First-principles data

Na₂Co(SeO₄)₂·2H₂O (P1̄); r2SCAN+U; E_f -1.27 eV per atom
Nb-Pt-Be compound NbPtBe (Pnma); the learned potential PET-MAD; energy of the lowest-lying other structure found minus that of the crystal (machine-learning interatomic potential at its own optimised geometries) 76 meV atom⁻¹
NiAs-type CrSe (P63/mmc); r2SCAN+rVV10; average volume per atom 19.0 Å3/atom [experiment: volume 17.69 Å³/atom (diffraction)]
MgCdFeO4 (C2/c); r2SCAN+U; maximum magnetic moment on an individual atom 3.32 Bohr magnetons; J_s 0.00 T; energy of the lowest non-ferromagnetic order relative to the ferromagnetic state -31 meV per magnetic atom
V₂F₇ (vanadium fluoride) (Pna2₁); r2SCAN+U+rVV10 (remark: the magnetic order is undecided); total magnetic moment per atom 0.00 μB/atom
matlockite-type SrBrF (P4/nmm); r2SCAN+rVV10; volumetric mass density 4.81 g/cm³; formation energy ΔE_cp relative to the most competing phases -76 meV atom⁻¹; crystal binding energy relative to isolated atoms 4.87 eV per atom
ZrRu₂Si₂ (zirconium ruthenium silicide) (I4/mmm); r2SCAN; volumetric mass density 7.48 g/cm³; crystal binding energy relative to isolated atoms 6.36 eV per atom; density of states at the Fermi level 0.32 per eV per atom
Gd3Co7Ir2B6 (Cmmm); r2SCAN; average volume per atom 11.5 Å3/atom